Task: estimate the HSE06 result for CaGa₂GeO₆ (R3̄, #148).
Answer: computed E_g (direct) 5.669 eV and hole conductivity effective mass (directional harmonic mean) 1.414 m_e

Q: What does mBJ give for Zn₂Hg₂SSe₃ (R3m, #160)?
A: The m_e* is 0.13 m_e.

Task: estimate the GW (G0W0 from r2SCAN) result for PX-phase lead(II) titanate (at a pressure of 5 GPa).
Answer: computed E_g (direct) 3.909 eV

Q: What does PET-OMat-S (machine-learned potential) give for uranium boron carbide (UBC) (Cmcm, #63) ((001) in-plane biaxial strain of +0.8%) (remark: without LO-TO splitting)?
A: The highest-frequency Γ mode without LO–TO splitting is 935 1/cm.

Task: estimate the HSE06 result for K4Cu2AsSb (Amm2) (-2% uniaxial strain along [100]).
Answer: volume 30.7 Å^3/atom

Q: What does HSE06 give for Ni₂Ag₂In₅Bi (P3m1, #156) ((0001) in-plane biaxial strain of -1.5%) (remark: doubtful)?
A: The strain energy E_s is 2.860 meV/atom.

Q: What does rev-vdW-DF2 give for molybdenum(VI) fluoride (MoF₆) (Im3̄m, #229) (at a pressure of 6 GPa)?
A: The volume is 14.9 Å^3/atom.
As measured, MoF6 (Pnma) at ambient pressure has a volume of 14.84 Å³/atom (diffraction).

Task: estimate the PBEsol result for MnBSi (P2₁/m, #11).
Answer: heat of formation -0.45 eV atom⁻¹

Q: What does r2SCAN give for Rh2NiCuAl4 (Amm2) (at 20 GPa)?
A: The volume is 11.7 Å^3/atom.

Task: estimate the r2SCAN result for Zr₂TaNi₄Si₄ (Imm2, #44).
Answer: ρ_calc 7.797 g cm⁻³, mean nearest-neighbor separation 2.416 Å, a-axis length 3.791 Å, cell length b 6.353 Å, cell length c 12.56 Å and average Ta-site bond length (12 nearest neighbors) 2.749 Å

Task: estimate the LDA result for MnWN₂ (P6₃/mmc, #194).
Answer: bulk modulus B 330 GPa

Task: estimate the HSE06 result for MgAuSb (F-43m) (+2% biaxial strain in the (001) plane).
Answer: volume 22.9 Å^3/atom

Task: estimate the LDA result for Sc₄BiSe₃ (P2/c, #13) (remark: doubtful: it includes the strain energy of another functional's geometry).
Answer: heat of formation -1.49 eV atom⁻¹

Q: What does PBEsol give for HfAgSi2 (P4/nmm)?
A: The bulk modulus B is 136 GPa.

Task: estimate the PBEsol result for Ag2NiAu (P4/mmm) (at 3 GPa).
Answer: computed band gap 0.00 eV

Task: estimate the BEEF-vdW result for Co₂PtCu₄ (P1, #1) (remark: doubtful: it includes the strain energy of another functional's geometry).
Answer: heat of formation 0.06 eV atom⁻¹

Task: estimate the AM05 result for Ir₆GaAl₅ (Cmmm, #65) (keeping the Co₆GaAl₅ lattice).
Answer: electronic density of states near the Fermi level (within about 0.4 eV) 0.234 states/eV per atom

Task: estimate the LDA result for BaAg₂C₂O₆ (P3̄, #147) (remark: doubtful: it includes the strain energy of another functional's geometry).
Answer: heat of formation -1.53 eV atom⁻¹

Task: estimate the PBEsol result for In3AlO (Pm-3m) (on the lattice of Sc3AlO).
Answer: mean nearest-neighbor separation 2.351 Å and average In-site bond length (2 nearest neighbors) 2.171 Å

Q: What does r2SCAN give for Hf₃Sn (Pm3̄m, #221)?
A: The electronic density of states near the Fermi level (within about 0.2 eV) is 0.826 states/eV per atom, the average band velocity magnitude at E_F is 3.449 10⁵ m/s, the G_H is 57.12 GPa, the Young's modulus (Voigt–Reuss–Hill average) is 147.6 GPa, the elastic stiffness c11 is 156.5 GPa and the elastic stiffness c12 is 99.20 GPa.

Q: What does SevenNet-0+D3(BJ) (machine-learned potential) give for C₆H₆N₂O₄Se (Cc, #9)?
A: The heat of formation is -0.17 eV atom⁻¹.

Q: What does AM05 give for AgCu₃Bi₃ (I4mm, #107)?
A: The computed band gap is 0.00 eV.

Task: estimate the PBEsol result for Sc₂Ag₂Cu₂InGa (P4̄m2, #115).
Answer: bulk modulus B 108 GPa

Task: estimate the rVV10 result for ZrPtS₄ (P2/m, #10) (-0.5% [001] uniaxial strain).
Answer: m_e* 0.43 m_e

Task: estimate the rigid-ion Morse (force field) result for titanium(IV) oxide-II (Pbcn, #60).
Answer: volume 10.4 Å^3/atom
When TiO2 (P42/mnm) is measured, the volume is 10.40 Å³/atom (diffraction).

Q: What does r2SCAN give for Cd₃Hg₂S₃Te₂ (I4̄m2, #119) (+2.4% [001] uniaxial strain)?
A: The strain energy E_s is 1.143 meV/atom and the uniaxial tensile stress (negative in compression) is 0.575 GPa.

Q: What does WC give for MnNiGa₄ (P4/mmm, #123)?
A: The electronic density of states near the Fermi level (within about 0.2 eV) is 0.499 states/eV per atom, the spin polarization near E_F is -18.96 % and the max. atomic spin moment m_s is 2.564 μ_B.

Q: What does PET-OMat-S (machine-learned potential) give for VAu₂ (Immm, #71) (remark: not the ground state; doubtful: it relaxed to a cell whose proportions differ from the given one's by over 8%)?
A: The G_H is 38.50 GPa, the Young's modulus (Voigt–Reuss–Hill average) is 104.9 GPa, the ν_VRH is 0.362, the polycrystalline P-wave velocity is 3.478 km/s, the S-wave velocity of the polycrystalline material is 1.619 km/s and the θ_D^el is 212.1 K.

Q: What does HSE06 give for Y₃CoInS₇ (P6₃, #173) (remark: doubtful: the run may have ended in a false, metastable or unconverged electronic or spin state)?
A: The max. atomic spin moment m_s is 1.182 μ_B.

Q: What does vdW-DF2 give for ZnCoS2 (P-4m2)?
A: The net magnetization is 0.00 μ_B/atom.

Task: estimate the SCAN+rVV10 result for Hf₃Mn₂Pd (P4/mmm, #123) ((110) in-plane biaxial strain of +2%).
Answer: computed band gap 0.00 eV

Task: estimate the PBEsol result for GaAl₄B₃As₈ (Cm, #8).
Answer: volume 19.2 Å^3/atom